Calculated properties

When ZnCdMgS3 in Imm2 is calculated with LDA, the directionally averaged hole effective mass (harmonic mean) is 0.431 mₑ.
When a neutral Sc antisite on the Zn site (site 2 of 3) in Zn7Pd2Sc3 in C2/m (36-atom cell, from the pure elements) is calculated with SOGGA (remark: doubtful: it includes the strain energy of another functional's geometry), the E_form is 0.22 eV.
We ran N12-SX on TiAg4Se4 in I-42m and found that its calculated widest DOS gap near the Fermi level E_F is 1.897 eV and its calculated energy separation between the highest filled and lowest empty states is 1.897 eV.
When Hf2N in P-3m1 is calculated with MACE-MPA-0 (machine-learned potential), the E_f is -1.29 eV atom⁻¹.
We ran LDA on the (11-20) surface of SnSi8C in R3m (3.8 Å film) (remark: doubtful: it includes the strain energy of another functional's geometry) and found that its surface formation energy is 0.82 J/m2.
When a neutral Zr vacancy (17-fold site) in Zr5Sn3N in P63/mcm (36-atom cell, from the pure elements) is calculated with r2SCAN, the E_form is 3.24 eV.
When a (100)-cut slab of SnRu2Mg2 (about 10 Å thick (on the ordered crystal's own axes), with Ag for the outermost Mg) is calculated with HSE06 (remark: doubtful: the cells may be in different spin or electronic states, so their differences needn't come from the stated change), the net magnetic moment μ is 0.44 μ_B/atom.
When a (100)-oriented NbAgRb2Se4 surface in Fddd (7.5 Å film) is calculated with SCAN+rVV10 (remark: doubtful: it includes the strain energy of another functional's geometry), the surface formation energy is 1.00 J/m2.
When Y substituting for Pt in Ti3Pt in Pm-3n (1 in 8) is calculated with LDA, the mean density of states in a window of roughly ±0.4 eV centred on E_F is 1.278 states/eV per atom.
When a (11-20)-oriented SnZnIrSr surface in R3m (4.4 Å film) is calculated with PBEsol, the surface formation energy is 0.95 J/m2.
We ran HSE06 on a Pt-on-Pd substitution in PdSr2 in I4/mmm (1 in 9) and found that its mean density of states in a window of roughly ±0.4 eV centred on E_F is 0.517 states/eV per atom.
When a (001)-oriented FeTlBr4 surface in Pnna (10.1 Å film) is calculated with r2SCAN (remark: not the ground state), the surface formation energy is 0.06 J/m2.
We ran PBEsol on a (11-20)-oriented InZnAuBa surface in R3m (6.8 Å film) and found that its surface formation energy is 0.68 J/m2.
When a (11-20)-oriented Ni3CoRu2 surface in P3m1 (3.9 Å film) is calculated with r2SCAN, the mean density of states in a window of roughly ±0.2 eV centred on E_F is 1.061 states/eV per atom, the spin polarisation near the Fermi level is -34.98 % and the largest atomic spin magnetic moment is 2.079 μ_B.
When InPd4Bi3 in Imm2 is calculated with PBEsol, the volume per atom is 21.4 Å3/atom.
When a neutral Co vacancy in W6IrCo in Pm-3 (32-atom cell, from the pure elements) is calculated with SevenNet-l3i5 (machine-learned potential), the E_form is 3.00 eV.
We ran r2SCAN on a neutral Sc antisite on the Ge site in InSc4GeC2 in P-6m2 (32-atom cell) and found that its average displacement of first-nearest-neighbor atoms away from the defect site is 0.077 Å and its maximum host-atom displacement is 0.252 Å.
When a (100)-oriented In5As2Sb3 surface in C2/m (11.9 Å film) is calculated with HSE12s, the electron work function is 4.44 eV.
When cubic WCaBa2O6 is calculated with r2SCAN, the volume per atom is 14.8 Å3/atom. In experiments on WCaBa2O6 (I4/m), the volume is 14.76 Å³/atom (diffraction).
When the (11-20) surface of SrScPt2Ga2 in P-3m1 (8.8 Å film) is calculated with N12, the electron work function is 3.26 eV.
We ran HSE06+D3 on AgSe2TaO7 in Cmcm and found that its lattice constant a is 10.83 Å, its cell length b is 7.974 Å, its lattice parameter c is 7.277 Å, its mass density is 5.908 g cm⁻³, its mean NN distance is 1.807 Å and its average bond length from Se to its 3 closest atoms is 1.709 Å. In the lab, it shows a = 10.792, b = 7.828, c = 7.272 Å (293 K, diffraction, on the paper's own axes).
We ran PBEsol on Si4CGe3 in I-42m (remark: doubtful: the gap is so narrow that the bands may be crossed or inverted) and found that its calculated lowest direct band-gap energy E_dir is 0.124 eV.
When Sn2Rh3Sc2 in R3m is calculated with r2SCAN, the mean density of states in a window of roughly ±0.4 eV centred on E_F is 0.396 states/eV per atom.
When ZrHfAs2S2 in C2 is calculated with PBEsol, the mean density of states in a window of roughly ±0.4 eV centred on E_F is 0.187 states/eV per atom.